At the DFT (PBEsol) level, ScPtSn2 (P4/mmm, tetragonal) (on the lattice of LuPtSn2) shows a density of states within about 0.2 eV of the Fermi level of 0.517 states/eV per atom.
Experiment gives unstrained Sr2MgMoO6 (I4/m) a = 5.571, c = 7.923 Å (298 K, neutron powder diffraction). According to DFT (PBEsol), Sr2MgMoO6 (I4/m, tetragonal) (+1.2% uniaxial strain along [100]) has a lattice constant c of 7.919 Å, a density of 5.311 g/cm³, a mean distance to the nearest neighbour of 2.060 Å, a shortest distance from Mo to its first shell of neighbours of 1.913 Å, a longest distance from Mo to its first shell of neighbours of 1.916 Å and a mean transverse strain of -0.282 %.
According to DFT (PBE), ScInGaN3 (P3m1, trigonal) (+1.5% uniaxial strain along [1-100]) has a lattice constant a of 3.462 Å, a lattice constant c of 8.331 Å, a density of 5.270 g/cm³, a mean distance to the nearest neighbour of 2.050 Å, a shortest distance from In to its first shell of neighbours of 2.141 Å and a longest distance from In to its first shell of neighbours of 2.194 Å.
At the DFT (PBE) level, Al3TaO7 (C222_1, orthorhombic) shows an electron effective mass of 0.78 electron masses.
When PbSe (Fm-3m) is measured, the zone-centre TO phonon is 44 cm⁻¹ (300 K). According to DFT-LDA, rock-salt PbSe (Fm-3m) (remark: without LO-TO splitting) has a highest zone-center phonon of 47 cm⁻¹.
At the revPBE level, Pb6O (P-31c, trigonal) (-2% biaxial strain in the (0001) plane) shows a density of states within about 0.4 eV of the Fermi level of 0.435 states/eV per atom.
According to MACE-MPA-0 (machine-learned potential), Ba3PbHf2O9 (P4/mmm) has a formation energy of -2.96 eV per atom.
According to SevenNet-0 (machine-learned potential), HfGe4SiN8 (R3m, rhombohedral) (+1.6% biaxial strain in the (10-10) plane, other dimensions held) has an energy relative to the unstrained cell of 8.489 meV/atom and a mean in-plane stress, positive in tension of 7.762 GPa.
At the r2SCAN meta-GGA level, an isolated sheet of GeSb2STe3 (+3% uniaxial strain in its plane, at right angles to a shortest lattice vector) (remark: doubtful: the k-points may have missed a band edge, or a crossing of bands) shows a hole mass (harmonic mean over directions) of 0.302 m_e.
At the rigid-ion Morse (force field) level, ScAlO3 (Cm, monoclinic) (-1% biaxial strain in the (100) plane) shows an energy relative to the unstrained cell of 1.305 meV/atom and a mean in-plane stress, positive in tension of -1.905 GPa.
At the DFT-LDA level, VNi3GeSi3 (Pm, monoclinic) shows a volume of 12.2 Å³ per atom.
According to DFT (PBEsol), a sheet of MoSeTe (+4.5% biaxial strain in its plane) has an energy relative to the unstrained cell of 46.97 meV/atom and a mean in-plane stress, positive in tension of 4.534 N/m.
At the r2SCAN meta-GGA level, MoSbI (P-6m2, hexagonal) shows a density of states within about 0.2 eV of the Fermi level of 1.048 states/eV per atom.
At the optB88-vdW level, bcc Si (Im-3m, cubic) shows a density of states within about 0.4 eV of the Fermi level of 0.488 states/eV per atom and an energy relative to the Pm-3m structure of 258.0 meV/atom.
According to DFT-LDA, Bi2S3 (R-3m, rhombohedral) has a lowest optical phonon at the zone centre (negative if imaginary) of 49.80 cm⁻¹.
According to rev-vdW-DF2, ordered GeS0.25Se0.25Te0.5 (Pm, monoclinic) (-1% biaxial strain in the (001) plane) has an electron effective mass of 0.22 electron masses.
At the DFT (PBE) level, HgAlInO2Se2 (C2, monoclinic) shows a mean distance from the O site to its 3 nearest neighbours of 2.234 Å.
At the DFT-LDA level, Cs2NaYCl6 (Fm-3m) (remark: doubtful) shows a hole mass (harmonic mean over directions) of 1.505 m_e.
According to DFT (PBEsol), Sr2HfSnO6 (I4/m) (-1% biaxial strain in the (001) plane) has an energy relative to the unstrained cell of 2.732 meV/atom and a mean in-plane stress, positive in tension of -3.067 GPa.
According to DFT (PBE), Pb3SnTe4 (P4/mmm, tetragonal) (+1.2% biaxial strain in the (001) plane) has a hole mass (harmonic mean over directions) of 0.101 m_e, an energy relative to the unstrained cell of 3.381 meV/atom and a mean in-plane stress, positive in tension of 1.263 GPa.
According to r2SCAN+rVV10, NbWN2Br2 (Cm, monoclinic) has a density of states within about 0.2 eV of the Fermi level of 0.256 states/eV per atom.
When SiO2 (P42/mnm) is measured, the optical gap is 8.75 eV (single crystal, 290 K, optical absorption threshold). At the PBE0 level, SiO2 (P6_222, hexagonal) shows a calculated smallest direct gap of 8.365 eV.
At the DFT (PBE) level, ordered In0.5Al0.5P (P-4m2, tetragonal) (+2% uniaxial strain along [001]) shows a volume of 23.9 Å³ per atom.
At the r2SCAN meta-GGA level, ordered Hf0.25Zr0.25Ti0.5O2 (P422, tetragonal) (-3% uniaxial strain along [110]) shows a lattice constant a of 5.041 Å, a lattice constant c of 4.894 Å, a density of 6.596 g/cm³, a mean distance to the nearest neighbour of 1.916 Å, a shortest distance from O to its first shell of neighbours of 1.867 Å and a longest distance from O to its first shell of neighbours of 1.871 Å.
According to DFT-LDA, MgHfO3 (Cmce, orthorhombic) (remark: doubtful: it includes the strain energy of another functional's geometry) has a formation energy of -3.51 eV per atom.
Experiment gives SrHfO3 (Pnma) a formation enthalpy of -426.26 kcal/mol (298 K). According to r2SCAN+rVV10, tetragonal SrHfO3 (remark: doubtful: it includes the strain energy of another functional's geometry) has a formation energy of -3.80 eV per atom.
According to r2SCAN meta-GGA, ordered Hf0.5Zr0.5N (P-6m2, hexagonal) (-1% uniaxial strain along [0001]) has a density of states within about 0.4 eV of the Fermi level of 0.237 states/eV per atom, an energy relative to the unstrained cell of 2.034 meV/atom and a uniaxial stress, positive in tension of -5.426 GPa.
According to DFT (PBEsol), Cs2LiBiBr6 (Fm-3m) (-0.5% uniaxial strain along [111]) has a static dielectric constant of 16.2.
At the PET-OMat-S (machine-learned potential) level, ordered GaP0.2As0.8 (R3m, rhombohedral) (+1% biaxial strain in the (0001) plane) shows an energy relative to the unstrained cell of 2.081 meV/atom and a mean in-plane stress, positive in tension of 1.408 GPa.
According to GFN1-xTB (tight binding), ordered Ga0.75Al0.25As0.75Sb0.25 (Pmm2, orthorhombic) has a bulk modulus of 59 GPa.
According to DFT (PBEsol), PdAgCu2 (P4/mmm, tetragonal) (on the lattice of AuAgCu2) has a mean distance to the nearest neighbour of 2.673 Å and a mean distance from the Pd site to its 12 nearest neighbours of 2.718 Å.
Experiment gives LuTaO4 (P2/c) at ambient pressure a volume of 11.92 Å³/atom (diffraction). At the optB88-vdW level, LuTaO4 (P-4m2, tetragonal) (at 4.5 GPa) shows a volume of 11.0 Å³ per atom.